formula	symmetry	system	functional	remark	net moment [μB per atom]	experiment
InGa3VSb5	R3m	-	DFT-HSE06	-	0.2	-
Y3Fe2Cd	P4/mmm	cell parameters taken from Y3Fe2Zn	DFT-HSE06	-	0.9	-
anti-ThCr2Si2-type Gd2BiO2	-	-	PBEsol+SOC	-	2.8	-
Co7Au	Fm-3m	-	DFT-r2SCAN	-	1.7	-
NaRhF6	R-3	-0.8% (0001) biaxial strain	AM05	-	0.2	-
Mn3Ir	Pm-3m	-	DFT-r2SCAN	-	3.1	-
Ni3In	Pm-3m	+2.4% uniaxial strain along [001], other dimensions held	r²SCAN+rVV10	-	0.2	-
Sr2CoZnO2Se2	P3m1	uniaxially strained by -0.5% along [11-20]	LC-ωPBE	not the ground state	0.4	-
B2 NiMn	-	uniaxially strained by +0.8% along [110]	DFT-r2SCAN	-	2.4	-
NiCN2	P-6m2	-	DFT-r2SCAN	-	0.0	-
TiRhNi2	I4/mmm	at 4.5 GPa	r²SCAN-L	-	0.2	-
Mn2CoGa	F-43m	(111) plane strained biaxially by +2.4%, remaining dimensions unchanged	WC	-	1.9	unstrained Mn2CoGa (F-43m): saturation moment per atom = 0.495 μB (polycrystal, 5 K, SQUID)
TiAl	Fd-3m	-	r²SCAN+D3(BJ)-ATM	-	0.7	-
PtMn	Pm-3m	on the lattice of NiMn	LDA (VWN)	-	1.9	-
Mg2VO4	C2/m	-	DFT-PBEsol	-	0.1	-
Fe4Ni5	I4/mmm	-	DFT (LDA)	-	1.5	-